First-principles data

Crystal  Space group  Case  Method  Remark  Result  measured
Sr2RuSnO6  I4/m  -1.6% uniaxial strain along [001]  PBE  -  lattice constant a 5.706 Å; length of lattice vector c 8.064 Å; ρ 6.212 g cm⁻³; mean nearest-neighbour (NN) spacing 2.125 Å; distance from ruthenium to the closest atom in its first coordination shell 1.955 Å; longest Ru–X distance (X = first-shell neighbor) 2.047 Å  -
trigonal PdNiCo₂Sn₄  P3̄m1, No. 164  -  r2SCAN  doubtful: it includes the strain energy of another functional's geometry  enthalpy of formation -0.13 eV per atom  -
A15 Ti₃Au  -  under biaxial strain of +2% in the (001) plane, other dimensions fixed  EAM (force field)  -  strain energy 11.01 meV atom⁻¹; avg. in-plane stress (+ = tension) 4.593 GPa  -
TaW2Mo  P2/m  +1% uniaxial strain along [010]  PBEsol  -  lattice constant a 2.747 Å; unit cell dimension b 4.532 Å; length of lattice vector c 5.235 Å; ρ 16.70 g cm⁻³; mean nearest-neighbour (NN) spacing 2.727 Å; distance from molybdenum to the closest atom in its first coordination shell 2.728 Å  -
trigonal HfZrTiN₃  P3m1, No. 156  (0001) plane strained biaxially by -3%  vdW-DF2  -  calculated E_gap 0.00 eV  -
GeHf2O6  C222  -2% biaxial strain in the (100) plane  PBE  doubtful  mean nearest-neighbour (NN) spacing 1.847 Å; distance from germanium to the closest atom in its first coordination shell 1.762 Å; longest Ge–X distance (X = first-shell neighbor) 1.762 Å  -
CsCl-type CoSi  -  -  PBEsol  -  cell volume per atom 10.4 Å³ per atom  -
orthorhombic Li₂Al  Cmcm, No. 63  -  PW91  -  bulk modulus B0 36 GPa  -
tetragonal ordered Cd₀.₈Hg₀.₂Se  I4̄m2, No. 119  under biaxial strain of +3% in the (100) plane, other dimensions fixed  CHGNet 0.3.0 (machine-learned potential)  -  strain energy 14.26 meV atom⁻¹; avg. in-plane stress (+ = tension) 2.377 GPa  -
tetragonal TiNiAl₂  I4/mmm, No. 139  -  WC  -  net magnetization 0.20 Bohr magnetons per atom  -
monoclinic ordered AlTe₀.₅Se₀.₂₅S₀.₂₅  Pm, No. 6  -  PBE  -  cell volume per atom 29.1 Å³ per atom  -
zinc-blende GaAs  -  +1.6% uniaxial deformation along [110], cell otherwise fixed  PBE  doubtful: the gap is so narrow that the bands may be crossed or inverted  calculated E_gap 0.03 eV  unstrained GaAs (sphalerite, F-43m): band gap = 1.42 eV (298 K)
ordered Ge₀.₅Sn₀.₅SSe  -  sheet, -1.2% uniaxial strain along the shortest lattice vector  r2SCAN  -  electron affinity 5.56 eV  -
orthorhombic ordered SrHf₀.₅Ti₀.₅O₃  Pmm2, No. 25  -  r2SCAN  doubtful: it includes the strain energy of another functional's geometry  enthalpy of formation -3.58 eV per atom  -
B2 CoGa  -  -  vdW-DF-cx  -  cell volume per atom 11.8 Å³ per atom  volume = 11.92 Å³/atom (diffraction)
trigonal CdGe₂Br₆  P3̄m1, No. 164  -  rev-vdW-DF2  -  effective mass of electrons 0.34 m₀  -